DFT results

Compound; Space group; System; Method; Remark; Result; measured
CuC₂N₂S₂; C2/m; -; PBEsol+DMFT; -; "largest lasting moment of a d shell in the paramagnet 0.047 μB; largest instantaneous moment of a d shell 0.363 μB; mass enhancement of the quasiparticles 1.007"; -
Lu₂NS; R3m; -; hybrid DFT (HSE06); -; lowest optical phonon at the zone centre (negative if imaginary) 112.1 cm⁻¹; -
CuAu2AgIn; P3m1; -; DFT (PBEsol); -; lowest optical phonon at the zone centre (negative if imaginary) 48.70 cm⁻¹; -
Ga₂InAsS₃; Cm; -; DFT (r2SCAN); -; mean electron effective mass 0.16 electron masses; -
ordered PbSe₀.₅Te₀.₅; P4/nmm; biaxially strained by +1.6% in the (001) plane; PET-OMat-S (machine-learned potential); without LO-TO splitting; highest zone-center phonon frequency 123 cm⁻¹; -
cesium sodium iron chloride double perovskite; Fm-3m; +1.5% [001]/[110] shear strain; B1WC; -; "largest spin moment on one atom 4.025 μB; energy relative to the unstrained cell 0.281 meV/atom; shear stress 0.176 GPa"; unstrained Cs2NaFeCl6 (Fm-3m): ordered moment = 3.4 μB (for Fe, 1.5 K, neutron powder diffraction)
YSn3Sb4; Pm-3m; -; vdW-DF2; doubtful: the cell and its end members may not have kept one structure; energy of mixing from SnSb and YSb in the Fm-3m structure 65.64 meV/atom; -
Te₄O₄SeS₃; Cm; -; MACE-MPA-0+D3(BJ) (machine-learned potential); -; formation energy -0.58 eV per atom; -
hexagonal diamond silicon; P6₃/mmc; biaxially strained by -1.5% in the (0001) plane; CAM-B3LYP; -; "calculated smallest direct gap 4.829 eV; energy relative to the unstrained cell 7.714 meV/atom; mean in-plane stress, positive in tension -4.035 GPa"; unstrained Si (Fd-3m): smallest direct gap = 3.3 eV (approximate direct optical transition threshold)
MgZn3Se4; Pm; -; PBEsol+D3(BJ); -; lowest optical phonon at the zone centre (negative if imaginary) 43.90 cm⁻¹; -
CdSnS₂; C2/m; -; DFT (r2SCAN); without LO-TO splitting; highest zone-center phonon frequency 246 cm⁻¹; -
Sr₃LaY₃O₉; R3; -; DFT (LDA); -; calculated band gap 3.54 eV; -
Pd8Te; I4/mmm; -1% uniaxial strain along [001]; DFT (r2SCAN); -; volume 15.6 Å³ per atom; -
In₂NAs; P3m1; -; PET-MAD-S 1.6 (machine-learned potential); -; volume 21.4 Å³ per atom; -
Ag₁₀InSn; C2/m; biaxially strained by -3% in the (001) plane; TM; doubtful; density of states within about 0.4 eV of the Fermi level 0.312 states/eV per atom; -
Cu₂SnTe₃; Cm; -; DFT (LDA); -; density of states within about 0.4 eV of the Fermi level 0.216 states/eV per atom; -
Na₄BaAs₂; R-3m; -; vdW-DF-cx; -; elastic Debye temperature 251.5 K; -
Cs₂K₂AgAuSb₂; P-1; -; DFT (r2SCAN); -; mean distance from Au to its 2 nearest neighbours 2.667 Å; -
BaTaO₃; Pm-3m; constrained to the BaScO₃ lattice; DFT (PBEsol); -; resistivity at 300 K 11.7 μΩ cm; -
wurtzite AlAs; P63mc; -; QSGW; -; calculated smallest direct gap 2.965 eV; AlAs (F-43m): smallest direct gap = 3.0 eV (approximate)
Ti₃Ir₂NiZnAl₂; Amm2; -; vdW-DF-cx; -; density of states within about 0.2 eV of the Fermi level 0.592 states/eV per atom; -
AuZnIn; F-43m; -; SG4; -; "density of states within about 0.2 eV of the Fermi level 0.338 states/eV per atom; mean Fermi velocity 12.68 10⁵ m/s"; -
ScPdCu₄; F-43m; -; DFT (r2SCAN); -; "density 8.370 g/cm³; mean distance to the nearest neighbour 2.556 Å; lattice constant a 6.853 Å; mean distance from Cu to its 6 nearest neighbours 2.423 Å"; -
RbVOBr₃Cl; P1; -; TM; doubtful: it includes the strain energy of another functional's geometry; formation energy -1.57 eV per atom; -
CaPtBr₆; R-3; -; vdW-DF-cx; doubtful: it includes the strain energy of another functional's geometry; formation energy -1.13 eV per atom; -
Li2AgAs; P63/mmc; -; DFT (LDA); -; formation energy -0.51 eV per atom; -
strontium trisulfide (SrS₃); Aea2; -; hybrid DFT (HSE06); -; lowest optical phonon at the zone centre (negative if imaginary) 10.96 cm⁻¹; -
MgZnO2; R-3m; -; r²SCAN0; -; calculated band gap 5.68 eV; MgZnO2 (alloy, P63mc): band gap = 4.5 eV (film)
Cs2ZnSiTe4; I-42m; -; hybrid DFT (HSE06); -; "lattice constant a 9.192 Å; lattice constant c 7.172 Å; density 4.766 g/cm³; mean distance to the nearest neighbour 2.822 Å; mean distance from Cs to its 10 nearest neighbours 3.872 Å"; -
ordered MgSn₀.₅Si₀.₅N₂; I-42m; under an applied pressure of 2 GPa; DD-RSH-CAM; -; calculated band gap 3.43 eV; -
Sc₂PN; R-3m; -; MACE-MPA-0 (machine-learned potential); -; formation energy -1.57 eV per atom; -
HfPd₆In; P4/mmm; -; PET-OMat-S (machine-learned potential); -; bulk modulus 154 GPa; -